Calculations on Mg4Co3PtSb4 [P-43m] with r2SCAN yield an atomic volume of 18.7 Å³ per atom.
Calculations on CoMn [P4/mmm] with PBEsol (remark: doubtful: it relaxed to a cell whose proportions differ from the given one's by over 8%) yield an atomic volume of 10.2 Å³ per atom.
With OFR2, we obtain for ScNbSn intermetallic [P4/nmm] an atomic volume of 21.2 Å³ per atom.
Calculations on NaAuBaTeSe [P2] (uniaxially strained by -0.8% along [010]) with r2SCAN yield an atomic volume of 33.0 Å³ per atom.
Calculations on rock-salt scandium(III) nitride [Fm-3m] (-1.5% (110) biaxial strain) with LAK yield an atomic volume of 11.4 Å³ per atom. In the lab, unstrained ScN (Fm-3m) shows a volume of 11.39 Å³/atom (diffraction).
With PET-OMat-S (machine-learned potential), we obtain for Ti2PdFeZn2In2 [P-4m2] an atomic volume of 16.1 Å³ per atom.
Calculations on SnSi6C [P-42m] with MACE-MPA-0 (machine-learned potential) yield an atomic volume of 18.8 Å³ per atom.
With r²SCAN+SOC, we obtain for Hf2MoPd intermetallic [P4/mmm] an atomic volume of 18.0 Å³ per atom.
With PET-MAD-S 1.6 (machine-learned potential), we obtain for NaClF [I4/mmm] an atomic volume of 17.0 Å³ per atom.
With r2SCAN, we obtain for RhRu3 [P63/mmc] an atomic volume of 13.5 Å³ per atom.
With PBEsol, we obtain for In4NSbPAs [Cm] (uniaxially strained by -0.75% along [010]) an atomic volume of 25.0 Å³ per atom.
Calculations on AuInBi intermetallic [P6_3mc] with r2SCAN yield an atomic volume of 26.7 Å³ per atom.
Calculations on Li3SbTe4 [I-42m] with PBEsol yield an atomic volume of 31.2 Å³ per atom.
Calculations on ScZrAl [P4/nmm] with optB86b-vdW yield an atomic volume of 20.6 Å³ per atom.
With HSE06, we obtain for CaLaFe2C2 (calcium lanthanum iron carbide) [Imma] an atomic volume of 16.6 Å³ per atom.
Calculations on epsilon-indium(II) selenide (P = 6 GPa) with LDA yield an atomic volume of 24.5 Å³ per atom.